Q: What does DFT (r2SCAN) give for the (110) face of Cu9 O24 Ta8 (space group C2/m)?
A: The WF is 3.56 eV.

Task: estimate the DFT (r2SCAN) result for O7 Ti6 (space group P3_121).
Answer: theoretical VBM–CBM gap 0.00 eV

Task: estimate the DFT (r2SCAN) result for the (100) surface of LiTl11Pa4F32 (space group Amm2).
Answer: surface energy γ 0.19 J/m2

Task: estimate the the study of doping limits (r2SCAN, against HSE06's band edges) result for K2 Ni3 S4 (space group Fmmm).
Answer: p-type dopability limit above the valence band edge -1.11 eV and depth of the n-type pinning level below the bottom of the conduction band 0.01 eV

Task: estimate the DFT (r2SCAN) result for the (102) face of Be1 Mg1 Te2 (space group I-42d).
Answer: VBM depth below vacuum 5.76 eV

Q: What does DFT (r2SCAN) give for N9 Na2 W6 (space group P-62m)?
A: The modulus of rigidity is 105 GPa and the modulus of elasticity is 265 GPa.

Task: estimate the r2SCAN+U result for Ni4Al4O4(AsO3)(AsO4)3 (space group P1).
Answer: volume 10.7 Å³/atom

Task: estimate the r2SCAN+rVV10 result for a neutral Mg vacancy in Bi2MgTe4 (space group C2/m).
Answer: total magnetic moment change ΔM upon vacancy formation 0.00 μ_B

Q: What does HSE06+D3 give for Ag2 Se1 Si1 Te2 (space group Cmc2_1)?
A: The theoretical smallest valence-to-conduction band separation at the same k-point is 1.64 eV, the theoretical Eg^SOC is 1.21 eV, the calculated density is 5.94 g/cm³ and the energy relative to the most stable decomposition products is 78 meV per atom.

Q: What does DFT (r2SCAN) give for Ba2NiPt2 (space group P-3m1)?
A: The calculated density is 7.51 g/cm³, the energy relative to the most stable decomposition products is 219 meV per atom, the cohesive energy per atom is 4.51 eV/atom and the D(EF) is 0.63 per eV per atom.

Task: estimate the r2SCAN+rVV10 result for Fe1 N2 Sr1 (space group P-1).
Answer: calculated density 5.04 g/cm³, energy relative to the most stable decomposition products 35 meV per atom and cohesive energy per atom 4.74 eV/atom

Q: What does DFT (r2SCAN) give for the (0001) face of Eu4 N4 Zr1 (space group R-3m)?
A: The surface energy γ is 0.42 J/m2.

Q: What does hybrid DFT (HSE06) give for Al2 Be1 Ga1 Ge1 N5 (space group Cmc2_1)?
A: The HSE06 Fermi surface complexity factor for electrons is 1, the HSE06 electron effective mass along the lightest direction is 0.29 m_e, the largest principal electron effective mass (HSE06) is 0.34 m_e, the smallest HSE06 direct gap between the first and second conduction bands near the band edge is 0.99 eV, the assured electron complexity factor (HSE06) is 1 and the assured DOS mass md* for electrons from HSE06 is 0.31 m_e.

Q: What does DFT (r2SCAN) give for the (201) surface of BaCu3Al2 (space group Cmmm)?
A: The surface energy γ is 0.79 J/m2.

Q: What does hybrid DFT (HSE06) give for Al8 Hg6 Pb1 Te20 (space group C2)?
A: The theoretical VBM–CBM gap is 1.41 eV.

Q: What does r2SCAN+rVV10 give for the (001) surface of PbICl (space group P4/nmm)?
A: The VBM depth below vacuum is 7.07 eV.

Q: What does derived from HSE06, and from the study of a defect (r2SCAN, against HSE06's band edges) give for an interstitial hydrogen atom (H(i)) in Er1 O3 Pr1 (space group Pnma) (remark: 4f levels left out)?
A: The E_form(H⁺) at the H donor level is 1.86 eV.

Task: estimate the DFT (r2SCAN) result for a neutral vacancy on the nitrogen sublattice (V(N)) in Co1 Cu1 N32 Ni14 Th16 (space group Cm) (N-rich).
Answer: ΔEf 0.23 eV

Q: What does DFT (r2SCAN) give for the (210) face of Cd2 Cu4 Ga4 Na1 Zn1 (space group P4/mbm)?
A: The surface energy γ is 0.86 J/m2.

Task: estimate the DFT (r2SCAN) result for Co1 N4 V3 (space group P6_3/mmc).
Answer: modulus of rigidity 209 GPa and modulus of elasticity 509 GPa

Q: What does hybrid DFT (HSE06) give for Ge1 In1 O10 Ti1 Tl3 (space group P2_1/m)?
A: The theoretical smallest valence-to-conduction band separation at the same k-point is 1.89 eV, the theoretical Eg^SOC is 1.51 eV, the calculated density is 8.19 g/cm³ and the energy relative to the most stable decomposition products is 69 meV per atom.

Q: What does hybrid DFT (HSE06) give for Ba1 Ge1 O5 Si1 (space group P2_1/c) (carriers: electrons)?
A: The min[E_CB2(k) − E_CB1(k)] for k near the CBM (HSE06, up to 5 eV) is 0.70 eV.

Task: estimate the DFT (r2SCAN) result for Ca4Al6O13 (space group I-43m).
Answer: ΔEf -3.30 eV/atom

Task: estimate the DFT (r2SCAN) result for Mg4 Mn1 N6 Nb1 (space group C2).
Answer: magnetic moment 0.18 μB per atom

Q: What does DFT (r2SCAN) give for Al2 Ge1 Ti1 (space group I-4m2)?
A: The modulus of rigidity is 84 GPa and the modulus of elasticity is 203 GPa.

Q: What does DFT (r2SCAN) give for Zr2N (space group Fd-3m)?
A: The ΔEf is -1.28 eV/atom.

Task: estimate the DFT (r2SCAN) result for the (001) face of Al4 Ra1 Rh1 (space group P4/nbm) (another cut).
Answer: surface energy γ 0.70 J/m2

Task: estimate the a fit to the RPA's screening (on r2SCAN's bands) result for zinc rhodate (space group Fd-3m).
Answer: range-separation parameter μ 1.45 Å⁻¹

Q: What does DFT (r2SCAN) give for Th2MgZnAs2N2 (space group P-4m2)?
A: The magnetic moment is 0.00 μB per atom.

Q: What does DFT (r2SCAN) give for the (100) face of N4 Nb1 Ti3 (space group Pm-3m)?
A: The non-dissociative H2O adsorption energy with the r2SCAN functional is -0.66 eV.

Task: estimate the DFT (r2SCAN) result for niobium disilicide (space group C222).
Answer: volume 14.6 Å³/atom
In experiments on NbSi2 (P6222), the volume is 14.60 Å³/atom (diffraction).

Q: What does DFT (r2SCAN) give for silver(I) tellurate (space group Pbcn)?
A: The volume is 13.9 Å³/atom.